Calculated properties

At the r2SCAN+rVV10 level, TiRuP [No. 189] shows a volume per atom of 13.6 Å³/atom.
According to HSE06, KLi2Al3AsP3 [Imm2] has a calculated band gap Eg of 0.91 eV.
At the r²SCAN level, CaScTe2 [R-3m] shows a volume per atom of 28.5 Å³/atom.
At the r²SCAN level, TiAg₂C [No. 139] shows a ρ(300 K) for 8 nm × 8 nm wire from r2SCAN of 22.1 μΩ cm.
Experimentally, Pt2Si (I4/mmm) has a work function of 5.17 eV (photoemission in ultrahigh vacuum). At the r²SCAN level, the diplatinum silicide(213) surface [No. 139] shows a work function of 5.17 eV.
According to r²SCAN, Sc₄B₄CO [No. 160] has a minimum over directions of the r2SCAN phonon-limited resistivity ρ at room temperature of 21.46 μΩ cm, a resistivity anisotropy ρ_max/ρ_min (r2SCAN) of 2.80, a ρph(77 K) from Ziman's formula with r2SCAN of 0.89 μΩ cm, a phonon-limited temperature coefficient of resistivity α (r2SCAN, 300 K) of 0.518 % per K, a r2SCAN Drude scattering time τ at room temperature of 15.3 fs and an unscreened plasma frequency ωp from the r²SCAN functional of 3.42 eV.
Experiment gives BiCl3 (phase not stated) a formation enthalpy of -379.1 kJ/mol, or -0.9823 eV/atom (298 K). At the r²SCAN level, bismuth trichloride [No. 12] shows a heat of formation of -1.15 eV atom⁻¹.
At the HSE06 level, CuCdAlTe₃ [No. 8] shows a calculated Eg^dir of 1.52 eV and a calculated Eg^SOC of 1.36 eV.
According to HSE06, on the structure from r2SCAN, of the electrons alone, at long wavelengths, KAsP₂O₇ [No. 2] has a HSE06 birefringence of 0.101 and a refractive index n (HSE06) of 1.666.
According to DD-RSH-CAM, Mg₅Al₆O₁₄ [No. 2] has a calculated bandgap difference (lowest direct − fundamental, DD-RSH-CAM) of 0.00 eV.
At the Eliashberg theory (on r2SCAN's linear response, with PBEsol's spin-orbit correction) level, CaPt₂Be₂ [No. 139] (spin-orbit: if heavy) shows a superconducting transition temperature from isotropic Eliashberg theory of 0.0 K, an anisotropic Eliashberg Tc with the r2SCAN functional (incl. SOC correction, if any) of 0.0 K, an electron-phonon coupling strength of 0.14, a logarithmic average phonon frequency ω_log in r2SCAN, including any spin-orbit correction of 17.8 meV, a Sommerfeld constant from r2SCAN with any spin-orbit coupling correction included of 2.24 mJ/(mol K²) and a λ⟨ω²⟩ (r2SCAN, with any SOC correction) of 138 meV².
At the r2SCAN, quasi-harmonic to first order level, delafossite CuGaO2 [R-3m] shows an average linear CTE at room temperature (r2SCAN) of 6.8 ×10⁻⁶ K⁻¹, a linear thermal expansivity α averaged from 300 K to 1000 K using the r2SCAN meta-GGA of 8.4 ×10⁻⁶ K⁻¹, a r2SCAN Grüneisen parameter γ at room temperature of 1.14 and a (∂P/∂T)_V at room temperature (r2SCAN) of 3.32 MPa/K.
According to r²SCAN, CdRh₂Se₄ [No. 227] has an optical dielectric constant calculated with r2SCAN of 14.08.
At the AMSET without the carriers' screening of phonons (r2SCAN's bands fitted to HSE06's, with spin-orbit coupling) level, Li₆SrBi₂Te [No. 160] (temperature: 600, bands: hse06, carriers: electrons, doping: 19) shows an electron mobility at 600 K (AMSET) of 14 cm² V⁻¹ s⁻¹, a μe (AMSET, 600 K, second-best axis) of 20 cm² V⁻¹ s⁻¹, a fraction of electron scattering due to polar phonons in the pure crystal at 600 K of 93 %, an electron POP scattering rate at 600 K (undoped crystal) of 202.8 per ps, an electron mobility at n = 10¹⁹ cm⁻³ and 600 K (AMSET) of 13 cm² V⁻¹ s⁻¹ and an electrical conductivity at an electron concentration of 10¹⁹ cm⁻³ and 600 K (AMSET) of 22 S/cm.
At the r²SCAN level, V3Mn15Fe3Si7 [R3] shows a largest atomic magnetic moment of 2.98 Bohr magnetons, a saturation magnetisation μ_0M_s of 0.15 T and a spin polarization ratio at the Fermi energy (absolute value) of 100 %.
At the HSE06 level, SrCaZnP2 [Cmc21] shows a valence-band DOS effective mass md* from HSE06 of 0.60 m_e, a HSE06 electron DOS mass of 1.34 m_e, a hole Fermi surface complexity factor (HSE06) of 1.7, a HSE06 hole effective mass along the lightest direction of 0.18 m_e, a HSE06 hole effective mass along the heaviest direction of 1.27 m_e and a smallest HSE06 direct gap between the top two valence bands near the band edge of 0.30 eV.